DFT results

crystal  symmetry  system  theory  remark  result  measured
monoclinic GaCuTeS  Cc  -2% (001) biaxial strain  GLLB-SC  -  theoretical smallest direct gap 1.575 eV  -
Al4GeO4  Cmc21  -  HSE06  -  energy of formation -2.23 eV per atom  -
Ga3Se2S  P3m1  +0.75% biaxial strain in the (0001) plane  HSE06+D3  doubtful: the cell may not be fully relaxed  volume 24.0 Å³ per atom  -
tetragonal AlAuGeSe₄  I4̄  -  MS2  -  volume 24.6 Å³ per atom  -
trigonal tungsten hexachloride  P3̄1m  -  BEEF-vdW  -  volume 30.1 Å³ per atom  WCl6 (R-3): volume = 25.50 Å³/atom (diffraction)
InGaPAs  Pm  -  SCAN  -  theoretical smallest direct gap 0.535 eV  -
rhombohedral copper aluminum ditelluride  R3m  -  r²SCAN  -  reflectance at 589 nm 29.03 %; refractive index at 589 nm 3.262; extinction coefficient at 589 nm 0.469; refractive index at 193 nm 1.496; extinction coefficient at 193 nm 2.228  CuAlTe2 (chalcopyrite, I-42d): refractive index = 3.3
SnPbGe4Si10  Amm2  +0.75% biaxial strain in the (010) plane  evGW@r²SCAN  -  theoretical smallest direct gap 0.884 eV  -
KClF6  R-3m  +1.6% biaxial strain in the (11-20) plane  HSE06  -  theoretical band gap 4.46 eV  -
trigonal Hf₃TeS₅  P31m  -  LDA  -  theoretical smallest direct gap 1.109 eV  -
In6NP4As  P3m1  -  PBEsol  -  bulk modulus 68 GPa  -
tetragonal Ni₂Rh₅  I4/mmm  -  v2-sregTM  -  net moment 0.21 μB per atom  -